Computed values

| Crystal | Symmetry | Case | Method | Remark | top zone-centre optical mode [cm^-1] | lab value |
|---|---|---|---|---|---|---|
| TlBiSe2 | I4/mcm | - | r2SCAN | without LO-TO splitting | 161 | - |
| TiRu2Cu | P4/mmm | - | PBEsol | without LO-TO splitting | 268 | - |
| BAl2P2As | I-4m2 | - | PET-OMAD-S (machine-learned potential) | without LO-TO splitting | 629 | - |
| LiAsF6 | R-3 | - | PBEsol | without LO-TO splitting | 665 | highest zone-centre phonon 712 cm⁻¹ (powder, infrared absorption) |
| Al2PAs | R-3m | - | PET-OMat-S (machine-learned potential) | without LO-TO splitting | 299 | - |
| RePt | Pmma | - | PBEsol | without LO-TO splitting | 185 | - |
| AlB2-type TaB2 | P6/mmm | - | MACE-MPA-0 (machine-learned potential) | without LO-TO splitting | 740 | - |
| LiGa | Fd-3m | - | r2SCAN | without LO-TO splitting | 365 | - |
| AlScIn2N4 | I-4m2 | - | PBEsol | without LO-TO splitting | 557 | - |
| α-WC | - | under an applied pressure of 2.5 GPa | PBEsol | without LO-TO splitting | 627 | - |
| CSi7 | P3m1 | - | PBEsol | without LO-TO splitting | 710 | - |
| MgHgS2 | P-4m2 | on the lattice of CdHgS2 | PET-MAD-S 1.6 (machine-learned potential) | without LO-TO splitting | 312 | - |
| SrZn2N2 | P-3m1 | - | PET-OMAD-S (machine-learned potential) | without LO-TO splitting | 463 | - |
| AuAg2Sn | P-6m2 | - | PET-OMat-S (machine-learned potential) | without LO-TO splitting | 139 | - |
| wurtzite ZnO | P63mc | +2.25% uniaxial strain along [0001], other dimensions held | PBEsol | without LO-TO splitting | 521 | ZnO (P63mc): highest zone-centre phonon 552 cm⁻¹ (the silent B1 mode, at 10 K, by inelastic neutron scattering, on a single crystal) |
| LaCo2B2 | I4/mmm | +1% uniaxial strain along [001] | CHGNet 0.3.0 (machine-learned potential) | without LO-TO splitting | 582 | - |
| C14 Laves phase BaMg2 | - | - | PBEsol | without LO-TO splitting | 227 | - |
| C15 SrIr2 | - | - | PBEsol | without LO-TO splitting | 197 | - |
| TiRuIrAl | F-43m | - | LDA | without LO-TO splitting | 334 | - |
| SiC | P-6m2 | (0001) biaxial strain, ε = -0.5% | GFN1-xTB (tight binding) | doubtful: it relaxed to a cell whose proportions differ from the given one's by over 8%; without LO-TO splitting | 918 | unstrained SiC (3-layer polytype, F-43m): highest zone-centre phonon 795 cm⁻¹ (Raman) |
| PtAg3 | Pmmm | - | PBEsol | without LO-TO splitting | 186 | - |
| rock-salt CaS | Fm-3m | - | PBEsol | without LO-TO splitting | 232 | highest zone-centre phonon 229 cm⁻¹ (single crystal, infrared reflection) |
| WSiC2 | P-4m2 | - | PET-OMAD-S (machine-learned potential) | without LO-TO splitting | 797 | - |
| TiMoC | I-4m2 | - | r2SCAN | without LO-TO splitting | 755 | - |